Simulation summary

| Crystal | Space group | System | Theory | Result | experiment |
|---|---|---|---|---|---|
| MnNi$_{3}$N | Pm-3m, cubic | - | r2SCAN meta-GGA | average volume per atom 10.6 A^3/atom | - |
| rock-salt ZrO | - | - | r2SCAN meta-GGA | enthalpy of formation -2.44 eV atom⁻¹ | - |
| YSnSbO$_{6}$ | P4$_{2}$nm, tetragonal | - | HSE06 hybrid DFT | average volume per atom 12.7 A^3/atom | - |
| demicheleite-(I) (BiSI) | - | - | HSE06 hybrid DFT | calculated E$_{g}$ 2.41 eV | band gap = 1.63 eV (band-edge photoluminescence peak at room temperature) |
| NaZrMnH6 | P63mc | - | DD-r2SCANH with spin-orbit coupling | minimum direct energy gap less the fundamental gap with the dielectric-dependent hybrid DD-r²SCANH 0.00 eV | - |
| K$_{2}$ZnSnAs$_{2}$ | P3m1, trigonal | - | HSE06 hybrid DFT | calculated E$_{g}$ 1.01 eV | - |
| Sn$_{4}$P$_{3}$S | Pm-3m, cubic | - | DFT (PBEsol) | Allen–Dynes logarithmic average frequency 18.2 meV; London penetration depth λ$_{L}$ in the clean limit 40 nm; coherence length ξ of the defect-free superconductor 179 nm; superconducting gap variation over the Fermi surface 30 %; electron–phonon coupling constant times mean square phonon energy 275 meV² | - |
| elpasolite K2NaScF6 | Fm-3m | temperature: 300 | PET-MAD, anharmonic (SCPH), at 300 K, on a structure that the potential relaxed and DFT didn't | SCPH atomic volume at 300 K using a machine learning interatomic potential 15.35 A^3/atom | volume = 15.20 Å³/atom (diffraction) |
| CdCN$_{2}$ | R-3m, rhombohedral | - | r2SCAN meta-GGA | D$_{calc}$ 4.79 g/cm³; energy relative to competing phases -13 meV per atom; atomization energy per atom 4.59 eV atom⁻¹ | - |
| NaTl2F3 | I4/mmm | - | r2SCAN+rVV10 | average volume per atom 18.2 A^3/atom | - |
| CaCuGa | Imm2, orthorhombic | - | r2SCAN meta-GGA | electrical resistivity due to phonon scattering at 300 K in the direction of highest conductivity, calculated with r²SCAN 16.67 μΩ-cm; r2SCAN electrical resistivity anisotropy ratio (max/min) 2.72; Ziman resistivity ρ$_{e}$-ph at T = 77 K (r²SCAN) 4.21 μΩ-cm; r2SCAN phonon-limited TCR at 300 K 0.355 % per K; Drude relaxation time at 300 K (r2SCAN) 11.8 fs; r2SCAN plasma frequency 4.14 eV | - |
| LiHfON | P4/mmm, tetragonal | - | a calculation of effective masses (r2SCAN on HSE06's structure, without spin-orbit coupling) | avg. m$_{h}$* 0.23 m₀; electron DOS mass 0.29 m₀; smallest principal value of the conduction-band effective mass tensor 0.07 m₀; largest principal value of the conduction-band effective mass tensor 5.55 m₀; CB to CB+1 separation ΔE at the CBM k-point 4.90 eV; hole density-of-states effective mass 0.64 m₀ | - |
| Na$_{2}$BiSbS$_{4}$ | Ccc2, orthorhombic | - | r2SCAN meta-GGA | D$_{calc}$ 4.40 g/cm³; energy relative to competing phases 7 meV per atom; atomization energy per atom 3.19 eV atom⁻¹ | - |
| NaLi$_{4}$ReO$_{6}$ | C2, monoclinic | - | r2SCAN meta-GGA | maximum eigenvalue of the hole effective-mass tensor 7.33 m₀; VB1–VB2 splitting at the VBM 0.14 eV; smallest vertical gap to the next band up among states near the conduction band edge 0.20 eV; minimum VB1–VB2 splitting over states near the VBM 0.01 eV; splitting between the spin-up and spin-down conduction band minima 0.00 eV; depth of the highest opposite-spin valence state below the valence band maximum 0.00 eV | - |
| KBaAg | Cmcm, orthorhombic | - | DFT (PBE) | calculated E$_{g}$ 0.00 eV | - |
| Hf2TiCS2 | R3m | - | r2SCAN meta-GGA | atomization energy per atom 6.64 eV atom⁻¹; N(E$_{F}$) 0.067 per eV per atom | - |
| RbBe$_{2}$F$_{5}$ | P321, trigonal | - | HSE06 hybrid DFT | calculated E$_{g}$ 9.37 eV | - |
| Cs$_{2}$AuF | Cmcm, orthorhombic | - | r2SCAN+rVV10 | average volume per atom 34.1 A^3/atom | - |
| HfSnS3 | Pnma | gap: G0W0, wavelength: 589, thickness: 500 | r2SCAN with independent particles and G0W0's gap | polarization anisotropy of the absorption onset 0.66 eV; α at λ = 589 nm 0.00 per μm; theoretical maximum solar cell efficiency for a film 500 nm thick 10.2 %; high-frequency dielectric constant ε$_{∞}$ in the independent-particle approximation 7.18 | - |
| HfAu$_{2}$Zn | Fm-3m, cubic | - | r2SCAN meta-GGA | enthalpy of formation -0.46 eV atom⁻¹ | - |
| cubic GeTe | Fm-3m | - | r2SCAN with independent particles and HSE06's gap | theoretical maximum solar cell efficiency for a film 100 nm thick 13.7 % | - |
| LiBS$_{2}$ | I-42d, tetragonal | - | DFT (PBEsol) | D$_{calc}$ 2.35 g/cm³ | - |
| alpha-quartz GeO$_{2}$ | P3$_{1}$21, trigonal | - | r2SCAN meta-GGA | magnetic moment 0.00 μB per atom | - |
| TaON | I41md | temperature: 300 | Boltzmann equation in PET-MAD, on a structure that the potential relaxed and DFT didn't | relative coherence contribution to the lattice thermal conductivity at 300 K (BTE, machine-learned potential) 5 %; Γ$_{4ph}$/Γ$_{total}$ of heat-carrying modes (300 K, BTE, ML potential) 11 %; cutoff MFP giving half of the total lattice thermal conductivity at 300 K by the BTE with a machine-learned force field 15.4 nm | - |
| NbPdAu | Imm2, orthorhombic | - | DFT (PBEsol) | 300 K nanowire resistivity for a square cross section 8 nm on a side 19.0 μΩ-cm | - |
| ThGeMoO7 | R3m | - | r2SCAN meta-GGA | ε$_{∞}$ 2.61; lowest optical phonon frequency 29 1/cm; highest phonon frequency at Γ with the non-analytical term correction 1005 1/cm; negative-permittivity bandwidth in the 770–1250 cm⁻¹ range 98 1/cm | - |
| MgRh$_{6}$PbB | F-43m, cubic | - | a learned potential, at 300 K with vibrations, on a structure that the potential relaxed and DFT didn't | MLIP atomic volume at 300 K with phonon contributions 14.22 A^3/atom | - |
| Th$_{5}$ScSi$_{4}$ | P4/m, tetragonal | - | r2SCAN meta-GGA | D$_{calc}$ 8.78 g/cm³; energy relative to competing phases 23 meV per atom; atomization energy per atom 5.93 eV atom⁻¹; N(E$_{F}$) 0.96 per eV per atom | - |
| filled skutterudite ThFe$_{4}$P$_{12}$ | - | - | r2SCAN meta-GGA | average volume per atom 13.9 A^3/atom | volume = 13.96 Å³/atom (diffraction) |
| fluorite-type CuAl$_{2}$ | Fm-3m, cubic | element: Al | r2SCAN, harmonic | lowest Γ-point optical phonon frequency (r2SCAN, negative if imaginary) 269 1/cm; maximum Γ-point phonon frequency ω$_{max}$ (r²SCAN, no non-analytic term correction) 291 1/cm; lowest wavenumber of the cell-doubling phonons calculated with r2SCAN (negative if imaginary) 113 1/cm; frequency of the most unstable phonon mode from r2SCAN (negative, or 0 if all modes are stable) 0 1/cm; highest lattice vibrational frequency from the r2SCAN meta-GGA 333 1/cm; r²SCAN mean phonon frequency 232 1/cm | - |
| LiPbAs | P6$_{3}$mc, hexagonal | - | r2SCAN meta-GGA | smallest principal value of the conduction-band effective mass tensor 0.31 m₀; largest principal value of the conduction-band effective mass tensor 0.38 m₀; electron DOS mass 1.09 m₀; CB to CB+1 separation ΔE at the CBM k-point 1.16 eV; smallest vertical gap to the next band up among states near the conduction band edge 0.90 eV; hole effective mass in the lightest direction 0.19 m₀ | - |
| TaI$_{2}$Cl$_{2}$ | Immm, orthorhombic | - | optB86b-vdW | D$_{calc}$ 5.60 g/cm³; energy relative to competing phases -14 meV per atom | - |